Calculated properties

## Pd₅Mn (space group Cmmm, no. 65)
DFT (LDA) results
E_form: -0.1 eV/atom

## CoCu8 (space group I4/mmm), on the lattice of CoNi8
DFT-r2SCAN results
lowest zone-centre optic mode frequency (negative when imaginary): 167.8 cm-1

## MoMgSrBaO₆ (space group F-43m, no. 216)
DFT-r2SCAN results
static relative permittivity: 28

## tetragonal perovskite ZrSrO₃
G0W0+BSE results
binding energy of the first direct exciton: 0.565 eV
refractive index n at 589 nm with electron-hole interaction: 2.153

## In₄As₃P (space group Pm-3m, no. 221)
DFT-PBEsol results
calculated E_g: 0.0 eV

## MgGe2 (space group R-3m), on the lattice of MgSi2
DFT-PBEsol results
electronic density of states near the Fermi level (within about 0.2 eV): 0.315 states/eV per atom
⟨v_F⟩: 7.661 10⁵ m/s

## PdCo₄Mn (space group P2/m, no. 10)
N12 results
electronic density of states near the Fermi level (within about 0.2 eV): 1.031 states/eV per atom
electron spin polarization in an energy window around E_F: -47.21 %
max. atomic spin moment m_s: 2.964 μB

## SnSTe (space group F-43m, no. 216)
HISS results
cell volume per atom: 29 Å3/atom

## SrCa₂Br₆ (space group P-62m, no. 189)
DFT-PBEsol results
E_form: -2.2 eV/atom

## LiIn3Sb2Te2 (space group P-4m2)
optB86b-vdW results
E_form: -0.3 eV/atom

## Sn2Ge3 (space group R3m)
optB88-vdW results
remark: doubtful: it includes the strain energy of another functional's geometry
E_form: 0.1 eV/atom

## CoFe₅Te₆ (space group R-3, no. 148)
DFT-PBEsol results
remark: doubtful
electronic density of states near the Fermi level (within about 0.4 eV): 0.906 states/eV per atom
electron spin polarization in an energy window around E_F: -15.18 %
G_VRH: 58.77 GPa
Young's modulus (Voigt–Reuss–Hill average): 148.3 GPa
Γ-point frequency of the computational cell's topmost phonon branch: 238.6 cm-1
max. atomic spin moment m_s: 1.889 μB

## Pb₂GeSi₇ (space group R3m, no. 160)
PBEsol+SOC results
electronic density of states near the Fermi level (within about 0.2 eV): 0.123 states/eV per atom

## HgCd₂MgS₄ (space group Pm, no. 6), +2.4% [001] uniaxial strain, lateral dimensions fixed
MS-PBEl results
energy relative to the unstrained structure: 3.108 meV atom⁻¹
longitudinal stress in uniaxial tension (+) or compression (−): 1.858 GPa

## CuAg₂Mo₂ (space group I4mm, no. 107)
PET-OMat-S (machine-learned potential) results
cell volume per atom: 16 Å3/atom

## delafossite CoPdO₂ (space group R-3m, no. 166), -0.8% biaxial strain parallel to (10-10)
DFT (LDA) results
calculated E_g: 0.0 eV
expt.: unstrained CoPdO2 (R-3m): band gap = 0 eV (a metal, no gap)

## cubic perovskite FeBaO₃, -1.2% biaxial strain parallel to (111)
DFT (LDA) results
cell volume per atom: 11 Å3/atom
expt.: unstrained FeBaO3 (R3m): volume = 13.08 Å³/atom (293 K, diffraction)

## Ga₃Os (space group P4₂/mnm, no. 136)
DFT-r2SCAN results
remark: without LO-TO splitting
top zone-centre optical mode: 308 cm-1

## Ti2Ge5C7 (space group R3m)
DFT-PBEsol results
cell volume per atom: 12 Å3/atom

## Ni₃Ge (space group P6₃/mmc, no. 194)
DFT-r2SCAN results
electronic density of states near the Fermi level (within about 0.2 eV): 0.665 states/eV per atom

## ZnPbRb₂F₆ (space group Fm-3m, no. 225)
BLYP results
E_form: -2.6 eV/atom

## Au₅Ni (space group Cmmm, no. 65)
DFT-HSE06 results
cell volume per atom: 16 Å3/atom

## Ti2VSi2 (space group P4/mbm), +0.5% uniaxial strain along [110]
BEEF-vdW results
cell volume per atom: 15 Å3/atom

## Mo₅Ta₃ (space group Fmmm, no. 69), constrained to the W₃Mo₅ lattice
HSEsol results
electronic density of states near the Fermi level (within about 0.2 eV): 0.365 states/eV per atom

## Zn5Se2Te3 (space group I-4m2)
DFT-PBEsol results
electron effective mass: 0.09 mₑ

## In₃ScN₄ (space group P-43m, no. 215)
DFT-r2SCAN results
density ρ: 6.044 g cm⁻³
mean nearest-neighbour distance: 2.125 angstrom
a-axis length: 4.965 angstrom
average nearest-neighbor distance around In (CN = 4): 2.167 angstrom
average nearest-neighbor distance around Sc (CN = 4): 2.101 angstrom

## Ga₃Sc₅N₈ (space group P4mm, no. 99)
DFT (LDA) results
remark: doubtful: it includes the strain energy of another functional's geometry
E_form: -1.6 eV/atom

## GeSi5C2 (space group Pmm2)
DFT (LDA) results
lowest zone-centre optic mode frequency (negative when imaginary): 95.44 cm-1

## Na3TeO4Cl (space group P-43m)
DFT-HSE06 results
E_form: -1.5 eV/atom

## NaPS (space group P21/m)
DFT-r2SCAN results
electron effective mass: 0.35 mₑ

## InCl₂Br (space group C2/m, no. 12)
HSE06+D3 results
calculated E_g: 4.4 eV

## RhFe₂Ta (space group I4/mmm, no. 139)
DFT-r2SCAN results
remark: without LO-TO splitting
top zone-centre optical mode: 276 cm-1